Simulation summary

compound	space group	system	experimental value	method	remark	result
GdNi$_4$Al	#65	-	-	r2SCAN meta-GGA	-	volume per atom 13.9 Å3/atom
Rb2PdS	Cmcm	-	-	r2SCAN meta-GGA	-	ΔH$_f$ -0.84 eV atom⁻¹
TiNi6Pt4ZnAl8	I-4	-	-	r2SCAN meta-GGA	-	volume per atom 13.0 Å3/atom
Th$_3$W$_4$N$_{12}$	#204	-	-	r2SCAN meta-GGA	-	shear modulus 124 GPa; Young modulus 322 GPa
Li$_2$Mo$_2$O$_7$ (lithium dimolybdate)	#2	(100) slab	-	r²SCAN+U+rVV10	perhaps lowered by a distortion	surface energy γ 0.53 J/m²
Sr$_9$Lu$_3$ScGa$_2$O$_{18}$	#147	-	-	PBEsol ΔSCF, scaled to measurement	-	estimated lowest 4f→5d absorption energy of Ce³⁺ 2.05 eV
MgHf$_3$O	#221	-	-	r²SCAN+rVV10	-	shear modulus 58 GPa; Young modulus 153 GPa
Na$_5$SbO$_5$	#15	-	-	HSE06 hybrid DFT	-	calculated direct band gap 3.40 eV
KLaCo3Ge3	P4/nmm	-	-	DFT (PBEsol)	-	ΔH$_f$ -0.42 eV atom⁻¹
Ni4GeP	Pnma	(110) surface, no spin	-	r2SCAN meta-GGA	-	work function 4.89 eV
Ti$_2$Ru$_4$SnSi	#123	-	-	r2SCAN meta-GGA	-	total magnetic moment per atom 0.00 μB/atom
Hf$_4$NbC$_4$N	#8	dilute Zn dopant	-	r2SCAN meta-GGA	-	heat of solution of zinc on the niobium sublattice 2.64 eV; enthalpy of solution of Zn substituting for Nb at the solubility limit 2.64 eV; volume change per Zn atom substituting for Nb 1.7 Å3
Ta$_4$CrSi$_3$	#140	-	-	r2SCAN meta-GGA	-	total magnetic moment per atom 0.00 μB/atom
CsCu$_5$AuP$_2$	#123	-	-	r2SCAN meta-GGA	-	volume per atom 18.9 Å3/atom
In$_2$Ta$_3$S$_6$	#189	-	-	r²SCAN+rVV10	-	volume per atom 20.9 Å3/atom
Ba$_2$CBi	#5	-	-	r²SCAN+rVV10	-	ρ 6.02 g/cc; crystal binding energy relative to isolated atoms 4.44 eV atom⁻¹
FeRuGe$_3$	#116	-	-	r2SCAN meta-GGA	-	maximum local magnetic moment 0.90 Bohr magnetons; energy change from FM to the most stable non-FM ordering -7.6 meV per magnetic atom
Ca$_2$Pd$_3$Ag$_{14}$	#166	(01$\bar{1}$1) slab	-	r2SCAN meta-GGA	-	surface energy γ 0.98 J/m²
HgZn$_3$Se$_3$S	#8	(22$\bar{3}$) slab	-	r²SCAN+rVV10	-	surface energy γ 0.50 J/m²
MgGeP$_2$ (magnesium germanium diphosphide)	#122	-	MgGeP2 (sphalerite, F-43m): band gap = 2.0 eV	DD-RSH-CAM with spin-orbit coupling	-	calculated VBM–CBM gap 2.23 eV
sainfeldite (Ca$_5$(HAsO$_4$)$_2$(AsO$_4$)$_2$·4H$_2$O)	-	-	volume = 11.96 Å³/atom (diffraction)	r2SCAN meta-GGA	-	volume per atom 11.8 Å3/atom
InTi$_8$Sn$_7$F$_{48}$	#65	-	-	r2SCAN meta-GGA	-	volume per atom 18.8 Å3/atom
LuOs$_2$SiC	#63	-	-	r2SCAN meta-GGA	-	calculated VBM–CBM gap 0.00 eV
TiVAl2	I4/mmm	-	-	DFT (PBEsol)	-	total magnetic moment per atom 0.00 μB/atom
CuAl$_2$PN$_4$	#121	-	-	r2SCAN meta-GGA	-	shear modulus 119 GPa; Young modulus 303 GPa
LiCu$_2$Si	#225	-	-	r2SCAN meta-GGA	-	total magnetic moment per atom 0.00 μB/atom
InGaN$_2$	#115	-	-	r2SCAN meta-GGA	-	ρ 6.60 g/cc; energy relative to competing phases 56 meV per atom; crystal binding energy relative to isolated atoms 4.02 eV atom⁻¹
Tl$_2$Ba$_5$Mn$_5$(SO$_4$)$_{12}$	#1	-	-	r²SCAN+U	-	shear modulus 24 GPa; Young modulus 58 GPa
Ba$_2$Nb$_2$O$_5$N	#63	-	-	r2SCAN meta-GGA	-	ΔH$_f$ -2.81 eV atom⁻¹
Co$_2$AlB$_2$	#47	-	-	r2SCAN meta-GGA	the magnetic order is undecided	total magnetic moment per atom 0.20 μB/atom
KNiPtGe$_2$	#22	-	-	r2SCAN meta-GGA	-	ΔH$_f$ -0.33 eV atom⁻¹
Mg$_{18}$GeSe$_{13}$S$_6$	#148	-	-	r²SCAN+rVV10	-	ΔH$_f$ -1.45 eV atom⁻¹